Computed values

According to PBE+rVV10L, ScAlN2 (P3m1) has a lowest Γ-point phonon frequency excluding acoustic modes (imaginary reported as negative) of 202.1 cm⁻¹.
According to PBE, palladium has a cell volume per atom of 15.5 Å^3/atom. Experiment gives it a volume of 14.71 Å³/atom (diffraction).
At the PET-MAD-S 1.6 (machine-learned potential) level, HfZr2N3 (I4/mmm) shows a modulus of rigidity (Hill average) of 133.9 GPa, a Hill Young's modulus EH of 332.2 GPa, a c11 of 381.0 GPa, a c12 of 184.1 GPa, a c13 of 79.20 GPa and a c33 of 476.0 GPa.
At the HSE06@PBE level, a sheet of NbReS4 (+0.8% biaxial strain in its plane) shows a theoretical VBM–CBM gap of 1.57 eV.
According to GLLB-SC, BaMgHfZrO6 (Pmmm) has a theoretical direct band gap of 5.853 eV.
According to optB86b-vdW, CsCl-type TiRu has a theoretical VBM–CBM gap of 0.00 eV. Experiment gives TiRu (Pm-3m) a band gap of 0 eV (B2, a metal, no gap).
At the PBE level, iridium shows a lattice constant a of 3.872 Å, a D_calc of 21.99 g/cm³ and a mean nearest-neighbour distance of 2.738 Å. In experiments on it, a = 3.839 Å (293 K) and the density is 22.5 g/cm³ (cubic).
According to LDA, KGeAsCl2 (P-6m2) has an electronic DOS in a window of about ±0.2 eV centered on the Fermi energy of 1.158 states/eV per atom.
According to PBE, nitratine (NaNO3) (R-3c) (-1% biaxial strain in the (0001) plane) has a cell volume per atom of 13.0 Å^3/atom. As measured, unstrained NaNO3 (R-3c) has a volume of 12.28 Å³/atom (diffraction).
According to r2SCAN, AlN (P63mc) (on the lattice of NbN) (remark: doubtful) has a mean nearest-neighbour distance of 1.882 Å.
At the r2SCAN level, a sheet of ZrSnSe4 (+1.5% biaxial strain in its plane) (remark: without LO-TO splitting) shows a highest Γ-point phonon frequency of 250 cm⁻¹.
At the PBE level, Li2BaSrH6 (P4/mmm) shows a heat of formation of -0.51 eV per atom.
According to WC, IrCu (R-3m) (CuPt-type starting geometry) has an electronic DOS in a window of about ±0.2 eV centered on the Fermi energy of 1.163 states/eV per atom and a ⟨vF⟩ of 3.694 10⁵ m/s.
At the HSE06 level, Pb3Mg3S2Se4 (P4mm) shows a theoretical direct band gap of 1.598 eV.
According to PET-OMat-S (machine-learned potential), ScInN2 (P4/mmm) has an energy relative to the ordered Amm2 structure of 12.20 meV atom⁻¹.
At the Stillinger-Weber (force field) level, zinc selenide ((001)-plane biaxial strain: +1.2%) shows a cell volume per atom of 23.0 Å^3/atom. Experimentally, unstrained ZnSe (F-43m) has a volume of 22.55 Å³/atom (diffraction).